Calculated properties

Sc5Co4Si10 (P4/mbm) was studied in r2SCAN meta-GGA, where its V_zz(Co) equals 2.36 ×10²¹ V/m², its quadrupole asymmetry parameter for cobalt equals 0.08, its unsigned quadrupole coupling constant (QCC) of Co equals 24.0 MHz and its highest ν_NQR(Co) equals 5.14 MHz.
Within r2SCAN meta-GGA, Fe3Pt2 (P4/mmm) is found to have an electronic density of states N(E_F) with SO coupling of 0.63 per eV per atom and an atomisation energy per atom including spin-orbit effects of 5.08 eV per atom.
RbAgMnBr6 (P312) was studied in HSE06 hybrid DFT, where its computed E_g^dir equals 0.67 eV.
Within r2SCAN+rVV10, CeSbOS2 (P21/m, No. 11) is found to have a ρλ along the worst axis of 945 ×10⁻¹⁶ Ω m² and a spin polarization P of the electric current of -40 %.
Within r2SCAN meta-GGA, Y4RuIr (C2/c) is found to have a single-crystal elastic constant C44 of 20.8 GPa, a single-crystal elastic constant C55 of 31.0 GPa, a single-crystal elastic constant C66 of 10.7 GPa, a single-crystal elastic constant C15 of 5.0 GPa, a single-crystal elastic constant C25 of 10.3 GPa and a single-crystal elastic constant C35 of 0.9 GPa.
Within r2SCAN meta-GGA, GaMnMg2N4 (Pmn21, No. 31) is found to have a mean Bader effective charge Q_B of Mg of 1.70 e, a mean Bader effective charge Q_B of Mn of 1.66 e, a mean Bader effective charge Q_B of Ga of 1.63 e and a mean Bader effective charge Q_B of N of -1.67 e.
Within r2SCAN shifted to the HSE06 gap, Li3As11 (Cm, No. 8) is found to have a long-wavelength refractive index of 2.95, an ion-clamped dielectric constant of 8.71, a real part of the complex refractive index at 589 nm of 3.51, a long-wavelength birefringence of 0.035, an optical birefringence at 589 nm of 0.142 and a direct optical absorption onset E_onset at 1 μm⁻¹ of 1.89 eV.
NiSeO4 (Cmcm, No. 63) was studied in r2SCAN+U, where its largest sphere-integrated spin magnetisation equals 1.72 μB, its average spin splitting in the highest 1 eV of occupied states equals 0.022 eV, its average spin splitting within 1 eV above the conduction band minimum equals 0.031 eV and its energy of the lowest competing magnetic order relative to the lowest altermagnetic order equals 1.9 meV per magnetic atom.
Within r2SCAN meta-GGA, CaPd3As (Imma) is found to have an occupation n_4d per Pd atom of 9.4, a centre of gravity of the occupied Pd 4d states with respect to the Fermi energy of -3.02 eV, an occupation n_4s per As atom of 1.6, a centre of gravity of the occupied As 4s states with respect to the Fermi energy of -12.04 eV, an occupation n_4p per As atom of 3.8 and a centre of gravity of the occupied As 4p states with respect to the Fermi energy of -4.08 eV.
Within r2SCAN meta-GGA, RhBi2NaO6 (R3, No. 146) is found to have a V_zz(Na) of 0.44 ×10²¹ V/m², a quadrupole asymmetry parameter for sodium of 0.00, an unsigned quadrupole coupling constant (QCC) of Na of 1.10 MHz, a highest ν_NQR(Na) of 0.548 MHz, a V_zz(Rh) of 0.75 ×10²¹ V/m² and a quadrupole asymmetry parameter for rhodium of 0.00.
Al2ZnTi (P4/mmm, No. 123) was studied in r2SCAN meta-GGA, where its 400–700 nm absorption cross section per volume of a sphere in water in the small-particle limit equals 14 μm²/μm³ and its 700–1350 nm absorption cross section per volume of a sphere in water in the small-particle limit equals 6.1 μm²/μm³.
Within r2SCAN+rVV10, Ba3Br5Cl (C2/c) is found to have an occupation n_5p per Ba atom of 6.0, a Ba 5p-band center vs. VBM (occupied states) of -11.08 eV, an occupation n_4p per Br atom of 5.8, a Br 4p-band center vs. VBM (occupied states) of -1.09 eV, an occupation n_3p per Cl atom of 5.8 and a Cl 3p-band center vs. VBM (occupied states) of -1.48 eV.
W3Nb2 (I4/mmm, No. 139) was studied in r2SCAN meta-GGA, where its mean Bader effective charge Q_B of Nb equals 0.71 e and its mean Bader effective charge Q_B of W equals -0.48 e.
VSnCa2O6 (P21/c, No. 14) was studied in r2SCAN+U, where its shear elastic modulus equals 92.9 GPa, its tensile modulus equals 237 GPa, its ν equals 0.28, its D_calc equals 4.95 g/cm3, its bulk modulus of elasticity equals 176 GPa and its universal anisotropy index A^U equals 0.06.
monoclinic SF6 was studied in r2SCAN+rVV10, where its atomic volume equals 12 Å³ per atom. Experiment gives SF6 (C2/m) a volume of 12.64 Å³/atom (diffraction).
Within r2SCAN meta-GGA, Zr4As3P (P-3m1, No. 164) is found to have a density of states at the Fermi level of 0.30 per eV per atom.